{"compound": "CrNiSb₂", "space_group": "#194", "system": "on the lattice of NiWSb2", "method": "GGA-PBEsol", "elastic constant C13 [GPa]": 55.87, "elastic constant C33 [GPa]": 110.6, "elastic constant C44 [GPa]": 71.00, "largest spin moment on one atom [μB]": 2.495, "Poisson's ratio (Hill average)": 0.258, "longitudinal speed of sound in a polycrystal [km/s]": 3.907}
{"compound": "PtSSe", "space_group": "P63mc", "method": "r2SCAN+rVV10", "calculated smallest direct gap [eV]": 0.982}
{"compound": "CeNF", "space_group": "#166", "method": "GGA-PBEsol", "hole mass (harmonic mean over directions) [m_e]": 1.476}
{"compound": "ZnTeSe2", "space_group": "C2/m", "system": "on the lattice of HgTeSe2", "method": "HSE06+D3(BJ)", "calculated band gap [eV]": 0.78}
{"compound": "RuLaBa₂O₆", "space_group": "#148", "system": "+2% uniaxial strain along [0001]", "observed": "unstrained RuLaBa2O6 (P-1): volume 15.59 Å³/atom (diffraction)", "method": "GGA-PBEsol", "volume [Å³ per atom]": 15.5}
{"compound": "D019 InTi₃", "system": "+1% uniaxial strain along [1-100], other dimensions held", "method": "GGA-PBEsol", "density of states within about 0.2 eV of the Fermi level [states/eV per atom]": 0.997, "energy relative to the unstrained cell [meV/atom]": 0.268, "uniaxial stress, positive in tension [GPa]": 1.789}
{"compound": "TaO2", "space_group": "P21/c", "observed": "TaO2 (I41/a): volume 11.31 Å³/atom (diffraction)", "method": "SevenNet-l3i5 (machine-learned potential)", "volume [Å³ per atom]": 11.9}
{"compound": "PbO", "space_group": "#129", "method": "DFT-LDA", "mean electron mass [electron masses]": 0.25}
{"compound": "AuRh₃", "space_group": "#65", "system": "on the lattice of Pt3Au", "method": "LAK", "calculated band gap [eV]": 0.00}
{"compound": "LaInBi2", "space_group": "P6/mmm", "method": "BEEF-vdW", "remark": "doubtful", "density of states within about 0.4 eV of the Fermi level [states/eV per atom]": 0.306}
{"compound": "NiPt₄Fe₅", "space_group": "#47", "system": "+3.6% biaxial strain in the (001) plane, other dimensions held", "method": "GGA-PBEsol", "mean distance to the nearest neighbour [Å]": 2.601, "shortest distance from Ni to its first shell of neighbours [Å]": 2.542, "longest distance from Ni to its first shell of neighbours [Å]": 2.759}
{"compound": "Cu₂GeTe₃", "space_group": "#8", "system": "Cm order", "method": "HSE06 hybrid DFT", "calculated band gap [eV]": 0.00}